1. SnInS3 (P-31m): LDA (remark: doubtful: it includes the strain energy of another functional's geometry) energy of formation -0.4 eV/atom
2. TaS (P63/mmc): mBEEF volume 15 Å³/atom
3. Mn2FeAl3 (P4/mmm), +6.75% shear strain between [001] and [110]: v2-sregTM net moment 0.7 μB/atom
4. CdI2-type hafnium(IV) selenide: r²SCAN+rVV10 (remark: without LO-TO splitting) top optical phonon 221 cm-1
5. CsIO3 (caesium iodate) (Pmn2_1): HSE06 lattice constant a 6.709 Å, lattice constant b 4.722 Å, lattice constant c 6.732 Å, density 4.794 g/cm³, mean distance to the nearest neighbour 2.091 Å; vs measured: CsIO3 (monoclinic): density = 4.85 g/cm³
6. Ag2SrTe2 (P-3m1): LDA hole mass (harmonic mean over directions) 0.173 m_e
7. GaInCu2S4 (I-4), shear strain of +3.6% between the [001] and [110] directions: PBEsol lowest optical phonon at the zone centre (negative if imaginary) 75.80 cm⁻¹
8. IrRhSrGe2 (I-4m2): r2SCAN resistivity times mean free path, ρλ (along c) 16.42 10⁻¹⁶ Ω m²
9. Pb3SrS4 (R-3m): PBEsol lowest optical phonon at the zone centre (negative if imaginary) 37.56 cm⁻¹
10. Cu2AgSbTe4 (I-42m), (110)-plane biaxial strain: +1.5%, cell clamped out of plane: HSE06 (remark: doubtful) calculated band gap 0.3 eV
11. PbGa2Br6 (R3), biaxial ε_∥ = -1.5%, (0001) plane: r²SCAN+D3(BJ) lowest optical phonon at the zone centre (negative if imaginary) 25.91 cm⁻¹
12. Nb2Ta2AsP3 (Pmm2): PET-OMat-S (machine-learned potential) energy of formation -0.9 eV/atom
13. PbNi5 (R32): AM05 volume 12 Å³/atom
14. GeSbS3 (R-3), lattice parameters set to GeSbSe3 values: SevenNet-l3i5+D3(BJ) (machine-learned potential) lowest optical phonon at the zone centre (negative if imaginary) 37.70 cm⁻¹
15. CsAlC2S5O (P1): r2SCAN volume 22 Å³/atom
16. Ni2TiSi (Fm-3m): r²SCAN+rVV10 volume 12 Å³/atom
17. Ti2S3Se (P-3m1): r²SCAN+D3(BJ) energy of formation -1.5 eV/atom
18. Ga4Al2N3As3 (P-4m2): LAK calculated band gap 0.0 eV
19. Ge2C (I-4m2): HSE06 (remark: doubtful) calculated smallest direct gap 0.436 eV
20. BaLi2I4 (C2/m): r2SCAN (remark: doubtful: two programs disagree under PBEsol) hole mass (harmonic mean over directions) 1.232 m_e
21. In2PTe (P4/mmm): SCAN volume 25 Å³/atom
22. delta′-NbN (P63/mmc): PBEsol volume 10 Å³/atom; vs measured: volume = 10.55 Å³/atom (diffraction)
23. KRbAgRhF6 (F-43m): WC bulk modulus 55 GPa
24. IrCsO2 (R-3m): PBEsol (remark: without LO-TO splitting) top optical phonon 521 cm-1
25. Zn4AuTa (P6/mmm): PBEsol (remark: without LO-TO splitting) top optical phonon 246 cm-1
26. AuAgBa2As2 (P-6m2): HSE06 density of states within about 0.2 eV of the Fermi level 0.021 states/eV per atom, shear modulus (Hill average) 33.15 GPa, Young's modulus (Hill average) 81.94 GPa, elastic constant C11 117.4 GPa, elastic constant C12 38.37 GPa, elastic constant C13 24.39 GPa
27. Ru3TiSc2Si3 (Amm2): PBEsol calculated band gap 0.0 eV
28. Ruddlesden-Popper distrontium titanate: HSE06 calculated band gap 3.5 eV; vs measured: band gap = 3.25 eV (powder, photoelectrochemical photocurrent spectrum)
29. In2Cd3O6 (R3m): PBEsol lowest optical phonon at the zone centre (negative if imaginary) 32.20 cm⁻¹
30. AlGaN2 (P4/mmm), 1 + 1 superlattice: PET-OMAD-S+D3(BJ) (machine-learned potential) volume 9 Å³/atom
31. In2Al2N3As (Pm): r2SCAN mean distance from In to its 2 nearest neighbours 2.153 Å
32. Hf2C (R-3m): LDA volume 16 Å³/atom